Crystal	Space group	Case	Theory	Remark	Result	lab value
Fe$_{5}$Co$_{2}$Pd	R3m, #160	-	hybrid DFT (HSE06)	-	density of electronic states g(E) within roughly 0.2 eV on either side of the Fermi level 0.313 states/eV per atom; spin polarization P close to the Fermi level -24.46 %; highest spin magnetic moment among all atomic sites 3.366 Bohr magnetons	-
Zn2Cd3SSe4	Imm2	-	DFT (r2SCAN)	-	cell volume per atom 25.6 Å³ per atom	-
TlRhSe$_{2}$	R-3m, #166	at the lattice parameters of KRhSe$_{2}$	TASK	-	computed band gap 0.00 eV	-
SnPb$_{2}$TeO$_{4}$Br$_{2}$	Amm2, #38	-	DFT (r2SCAN)	-	electron effective mass 0.34 m0	-
CoPtPd$_{2}$	Pmmm, #47	-	WC	-	net magnetization 0.76 μB/atom	-
SrMg$_{2}$P$_{2}$O$_{8}$	R3m, #160	-	SevenNet-l3i5 (machine-learned potential)	without LO-TO splitting	highest phonon wavenumber at q = 0 (without LO–TO splitting) 1154 cm⁻¹	-
Ba2ZnSeO6	Fm-3m	-	DFT (LDA)	-	polycrystalline P-wave velocity 6.003 km/s; shear sound speed (polycrystalline) 3.420 km/s; θ$_{D}$ from the mean sound velocity 488.1 K	-
CaNi2O3	Pmmn	on the lattice of CaCu2O3	hybrid DFT (HSE06)	-	net magnetization 0.00 μB/atom	-
Sc$_{2}$Se$_{2}$Te	Immm, #71	-	PET-OMat-S (machine-learned potential)	-	cell volume per atom 27.2 Å³ per atom	-
MnCo$_{4}$Pt	P2/m, #10	-	PBEsol+DMFT	-	largest long-lived d-shell local moment in the paramagnetic state 3.185 Bohr magnetons; instantaneous d-shell moment (maximum over sites) 3.441 Bohr magnetons	-
BaSr$_{2}$FeO$_{5}$	Immm, #71	spins antiparallel between neighbouring (001) planes	WC	doubtful: it includes the strain energy of another functional's geometry	E − E$_{FM}$ (reference started ferromagnetic) 5.33 meV per Fe atom	-
RuRh$_{2}$Al$_{3}$	P-3m1, #164	-	SevenNet-l3i5 (machine-learned potential)	-	cell volume per atom 13.5 Å³ per atom	-
Ge$_{7}$Si$_{2}$C	R3m, #160	-	SOGGA	-	computed band gap 0.00 eV	-
Y2Cu2S	P-6m2	-	DFT (r2SCAN)	-	cell volume per atom 20.5 Å³ per atom	-
Hf$_{3}$W	Immm, #71	-	MN15-L	-	density of electronic states g(E) within roughly 0.2 eV on either side of the Fermi level 0.902 states/eV per atom; ⟨v$_{F}$⟩ 3.786 10⁵ m/s	-
ScP	P6$_{3}$/mmc, #194	-	hybrid DFT (HSE06)	-	formation energy -1.58 eV/atom	ScP (Fm-3m): formation enthalpy -343 kJ/mol (298 K, Knudsen effusion at 1767-2209 K)